DFT results

r2SCAN run on monoclinic ordered In0.5Ga0.25Al0.25As0.75P0.25 (space group Cm, #8) finished: cell volume per atom = 24.8 Å3/atom
r2SCAN run on orthorhombic BeZr (space group Cmcm, #63) finished: cell volume per atom = 16.2 Å3/atom
r2SCAN run on K2BeGeTe4 (space group I-4), +3% biaxial strain in the (001) plane finished: cell volume per atom = 34.6 Å3/atom
MACE-MPA-0 (machine-learned potential) run on CuHg2InTe4 (space group Cm) finished: cell volume per atom = 34.1 Å3/atom
GFN1-xTB (tight binding) run on trigonal InGa5As5Sb (space group P3m1, #156) finished: cell volume per atom = 25.0 Å3/atom
HSE12 run on rhombohedral In2Ga2N3Sb (space group R3m, #160), at 8 GPa finished: cell volume per atom = 16.0 Å3/atom
LAK run on tetragonal BaAuAgGe2 (space group I-4m2, #119) finished: cell volume per atom = 24.4 Å3/atom
PBEsol run on ε-Bi2O3, +1.5% biaxial strain in the (100) plane finished: cell volume per atom = 17.8 Å3/atom [measured: unstrained Bi2O3 (Pccn): volume 17.62 Å³/atom (293 K, diffraction)]
LDA run on tetragonal Pb4ZnS3Se2 (space group I4mm, #107) finished: cell volume per atom = 24.0 Å3/atom
LDA run on InCu (space group P63/mmc), at 10 GPa finished: cell volume per atom = 16.4 Å3/atom
PBEsol run on low-pressure Mg3BN3, +1% biaxial strain in the (11-20) plane finished: cell volume per atom = 12.5 Å3/atom [measured: unstrained Mg3BN3 (P63/mmc): volume 12.46 Å³/atom (diffraction)]
SCAN+rVV10 run on trigonal NaLiSrSe2 (space group P3m1, #156) finished: cell volume per atom = 25.3 Å3/atom
PET-OMat-S (machine-learned potential) run on tetragonal WPt2Ni (space group P4/mmm, #123) finished: cell volume per atom = 14.5 Å3/atom
GAM run on trigonal Pd2In2Sn (space group P-3m1, #164) finished: cell volume per atom = 21.8 Å3/atom
HSE06 run on tetragonal TaHfRu6 (space group P4/mmm, #123) finished: cell volume per atom = 14.6 Å3/atom
LDA run on hexagonal SrHSI (space group P6_3mc, #186) (remark: doubtful: it relaxed to a cell whose proportions differ from the given one's by over 8%) finished: cell volume per atom = 27.5 Å3/atom